First-principles data

We ran MACE-MPA-0 (machine-learned potential) on ordered Ge<sub>0.25</sub>Si<sub>0.75</sub>O<sub>2</sub> [Immm] and found that its volume is 8.5 Å³ per atom.
We ran GGA-PBE on Cu<sub>3</sub>Ni [Cmmm] ((100)-plane biaxial strain: -2.4%) and found that its volume is 11.4 Å³ per atom.
We ran PBE+U on CuVGe2O6 [C2/c] and found that its volume is 12.0 Å³ per atom.
We ran PBEsol+D3(BJ) on ordered AlSb<sub>0.25</sub>As<sub>0.75</sub> [P-43m] and found that its volume is 23.8 Å³ per atom.
When BiLi<sub>2</sub>SbO<sub>6</sub> [R3] ((0001)-plane biaxial strain: -1.6%) is calculated with PET-OMAD-S (machine-learned potential), the volume is 11.7 Å³ per atom.
When GaP [R-3m] (+2% biaxial strain in the (11-20) plane) is calculated with GGA-PBE, the volume is 21.7 Å³ per atom. Experiment gives unstrained GaP (F-43m) a volume of 20.24 Å³/atom (diffraction).
When NaMgAs [P4/nmm] is calculated with r²SCAN, the volume is 22.9 Å³ per atom. In experiments on NaMgAs (P4/nmm), the volume is 23.26 Å³/atom (diffraction).
When CsRbSnF6 [P-3m1] (P-3m1 order with 0% unlike pairs) is calculated with DFT-LDA, the volume is 16.5 Å³ per atom.
When LuBiAl2O6 [P4/mmm] is calculated with GGA-PBEsol, the volume is 10.2 Å³ per atom.
When wurtzite GaN ((11-20)-plane biaxial strain: +3.6%) is calculated with Tersoff (force field), the volume is 11.9 Å³ per atom. In the lab, unstrained GaN (P63mc) shows a volume of 11.52 Å³/atom (diffraction).
When Pd [Fm-3m] is calculated with r²SCAN, the volume is 14.9 Å³ per atom. In the lab, it shows a volume of 14.71 Å³/atom (diffraction).
We ran MACE-MPA-0 (machine-learned potential) on WHfO<sub>5</sub> [C2] and found that its volume is 12.6 Å³ per atom.